Calculated properties

compound & space group & case & method & volume [Å³/atom] & experimental value \\
\hline
ordered GaP$_{0.2}$As$_{0.8}$ & Imm2, no. 44 & - & GFN1-xTB (tight binding) & 23.7 & - \\
KLi$_{2}$AsS$_{4}$ & I-42m, no. 121 & - & PBEsol & 21.8 & - \\
CdHg$_{2}$ZnTe$_{2}$S$_{2}$ & Amm2, no. 38 & - & r2SCAN & 28.6 & - \\
PdNiGe & P4/nmm, no. 129 & - & SevenNet-0 (machine-learned potential) & 13.9 & - \\
NbB$_{2}$ & P6$_{3}$/mmc, no. 194 & - & PET-OMat-S (machine-learned potential) & 10.0 & - \\
Re$_{3}$S$_{2}$SeTe$_{3}$ & Cm, no. 8 & P = 6 GPa & optB88-vdW & 20.6 & - \\
In2S3 & C2/m & - & PET-MAD-S 1.6 (machine-learned potential) & 23.2 & In2S3 (R-3c): volume 21.83 Å³/atom (diffraction) \\
ordered MgS$_{0.5}$Se$_{0.5}$ & I-42d, no. 122 & -3% biaxial strain parallel to (001) & PBEsol & 23.8 & - \\